dwornikite (NiSO$_{4}$·H$_{2}$O) was studied in vdW-DF2, where its spin moment of Ni equals 1.61 μB. Within vdW-DF3-opt2, spinel ZnCo$_{2}$O$_{4}$ is found to have a theoretical least direct gap of 0.80 eV. As measured, ZnCo2O4 (Fd-3m) has an optical gap of 2.26 eV (film, optical transmission). Within r2SCAN+rVV10, CeMoO$_{4}$Cl [#7] is found to have a theoretical band gap of 0.5 eV. Within r2SCAN, corrected for spin-orbit coupling, Sc$_{5}$Sn$_{3}$ [#193] is found to have a formation energy of -0.8 eV/atom. Within optB88-vdW, Tl$_{2}$TeI$_{6}$ [#14] is found to have a theoretical least direct gap of 1.51 eV. As measured, Tl2TeI6 (P21/c) has an optical gap of 1.47 eV (optical). Within optB86b-vdW, rock-salt YbSe [#225] is found to have an elastic constant C33 of 154 GPa, an elastic constant C44 of 29.4 GPa and an elastic constant C66 of 29.4 GPa. Within rev-vdW-DF2, Fe$_{3}$Al [#225] is found to have a bulk modulus of 185 GPa. In experiments on it, the bulk modulus is 147 GPa (sound velocities). Gd$_{3}$Ga$_{5}$O$_{12}$ garnet was studied in vdW-DF2, where its bulk modulus equals 137 GPa. Experimentally, it has a bulk modulus of 173.02 GPa (garnet, single crystal, 293 K, Hill average of single-crystal constants, adiabatic, ultrasonic pulse). Sr [Fm-3m] was studied in PBE+D3, where its lattice constant a equals 5.929 Å. Experiment gives it a = 6.085 Å (α, cF4). tetragonal LiYF$_{4}$ was studied in r2SCAN+D3, where its lattice constant a equals 5.136 Å and its lattice constant c equals 10.706 Å. Measurements on it find a = 5.18, c = 10.74 Å (tetragonal, single crystal). Within rev-vdW-DF2, under hydrostatic pressure, xenotime TbPO$_{4}$ is found to have a bulk modulus of 144 GPa. Within PBE+D3, sigma-phase Ta$_{2}$Al is found to have a formation energy of -0.3 eV/atom. In experiments on Ta2Al (P42/mnm), the formation enthalpy is -34.2 kJ/mol (298 K, Knudsen effusion mass spectrometry). spinel Co$_{3}$O$_{4}$ was studied in B3LYP, where its spin moment of Co equals 2.46 μB. Experiment gives it an ordered moment of 3.4 μB (spinel, for Co, neutron diffraction). Within HSE06, ThOSe [#129] is found to have a lattice constant a of 4.021 Å and a lattice constant c of 7.042 Å. When it is measured, a = 4.038, c = 7.03 Å (PbFCl type). NaSc(SeO3)2 [Pnma] was studied in r2SCAN+D4, where its lattice constant a equals 12.690 Å, its lattice constant b equals 5.483 Å and its lattice constant c equals 8.107 Å. When it is measured, a = 12.807, b = 5.465, c = 8.141 Å (298 K, diffraction, on the paper's own axes). BaIn$_{2}$O$_{4}$ [#14] was studied in SCAN, where its formation energy equals -2.1 eV/atom.